The (010) surface of HfPdSb [Pnma] (10.9 Å film) was studied in BLYP (remark: doubtful: it includes the strain energy of another functional's geometry), where its surface energy γ equals 0.5 J/m^2.
A sheet of Si2Se [Cmcm] (2 layers) was studied in r2SCAN, where its VBM depth below vacuum equals 4.8 eV.
The (10-10) surface of Ag5Cu4 [P-3m1] (9.6 Å film) was studied in SevenNet-0 (machine-learned potential), where its surface energy γ equals 0.8 J/m^2.
Within PBEsol, Mg2Sc2Ir4B [I4/mmm] is found to have an elastic constant C33 of 238.4 GPa, an elastic constant C44 of 31.17 GPa, a Poisson's ratio (Voigt–Reuss–Hill average) of 0.348, a polycrystalline longitudinal sound velocity of 4.572 km s⁻¹, a polycrystalline shear wave velocity of 2.206 km s⁻¹ and a Debye characteristic temperature from elastic data of 299.9 K.
Within HSE06, IrRhNi2Al4 [#123] is found to have a near-Fermi-level density of states (DOS, window half-width ≈ 0.2 eV) of 0.286 states/eV per atom.
Within HSE06, a neutral N vacancy (site 2 of 2) in Sc10Ge4N3 [I4/mmm] (34-atom cell) is found to have a near-Fermi-level density of states (DOS, window half-width ≈ 0.4 eV) of 0.541 states/eV per atom.
Within r2SCAN, PdNi2InSb(11-20) [#156] (t_film = 8.4 Å) is found to have an electron work function of 4.6 eV.
The (110) surface of SnGeO4 [I41md] (9.2 Å film) was studied in r2SCAN, where its CBM depth below vacuum equals 6.0 eV.
The point defect Co_Zn in chalcopyrite zinc silicon diarsenide (1 of 8 replaced) was studied in PBEsol, where its energy of substitution equals 1.3 eV.
Within r2SCAN, Pd substituting for Rh in RhSn2 [I4/mcm] (1 in 8) is found to have a unit-cell parameter a of 6.444 Å, a unit-cell parameter c of 5.734 Å, a mean dopant-site bond length (CN = 10) of 2.847 Å and an atomic volume change ΔΩ/Ω_0 of 0.734 %.
Within optB88-vdW, the neutral point defect H_i in NbWS4 [#1] (36-atom supercell, referenced to the pure elements) (remark: doubtful: it includes the strain energy of another functional's geometry) is found to have a formation enthalpy of 0.0 eV.
dilithium carbonate (Li2CO3) [#194] was studied in GW (G0W0 from HSE06), where its theoretical bandgap equals 7.1 eV. As measured, Li2CO3 (C2/c) has an optical gap of 7.5 eV (roughly, between 7.1 and 7.6 eV by the onset's assumed shape, at 295 K, by reflection electron energy loss spectroscopy).
Ir4Co6NiPtAl4 [Fmmm] was studied in SOGGA, where its near-Fermi-level density of states (DOS, window half-width ≈ 0.4 eV) equals 1.167 states/eV per atom, its electron spin polarization in an energy window around E_F equals -30.48 % and its maximum local spin moment equals 1.487 μ_B.
The neutral point defect P_Br in Zn2PBr [#122] (32-atom host supercell) was studied in HSE06 (remark: doubtful: a missing or small moment may come from starting with too little spin, or none), where its theoretical maximum bandgap in the neighbourhood of the Fermi energy equals 2.447 eV, its total magnetization of the cell equals 0.000 μ_B and its maximum local spin moment equals 0.000 μ_B.
Within HSE06, InSn3Se4(110) [#123] (t_film = 5.9 Å) is found to have a theoretical bandgap of 0.0 eV.
Mg2Sc3Pd4(0001) [#164] (t_film = 8.7 Å) was studied in r2SCAN+SOC, where its surface energy γ equals 1.0 J/m^2.
Within r2SCAN+SOC, Ag2In(010) [#62] (t_film = 6.3 Å) is found to have a theoretical bandgap of 0.0 eV.
ordered MgPbTe0.5S0.5Se [#2] was studied in SevenNet-l3i5 (machine-learned potential), where its E_form equals -0.8 eV/atom.
Within PBEsol+D3(BJ), the point defect P_N in cuprous nitrate (CuNO3) [#167] (1 of 8 replaced) (remark: doubtful: it includes the strain energy of another functional's geometry) is found to have an energy of substitution of -4.2 eV.
Within HSE06, Cl substituting for Br in a sheet of ZrS2Br2 (6.25% Cl) is found to have a vertical distance between the top and bottom atoms of 3.950 Å, a mean dopant-site bond length (CN = 2) of 2.615 Å and a per-atom area change ΔA/A_0 of -0.435 %.
PtSn4(001) [#125] (t_film = 11.2 Å) was studied in r2SCAN, where its electron work function equals 4.4 eV. As measured, PtSn4 (orthorhombic PtSn4, Ccce) has a work function of 4.7 eV (film, (010) face, photoemission secondary electron cut-off).
NaRhF6 [Fm-3m] was studied in r2SCAN, where its theoretical bandgap equals 0.0 eV.
Within LDA, KB6 [Pm-3m] is found to have a near-Fermi-level density of states (DOS, window half-width ≈ 0.4 eV) of 0.262 states/eV per atom.
Within HSE06, the neutral point defect Vac_Se in a sheet of Sn3S4Se2 (36-atom host supercell) (remark: doubtful) is found to have a total magnetization of the cell of 0.000 μ_B.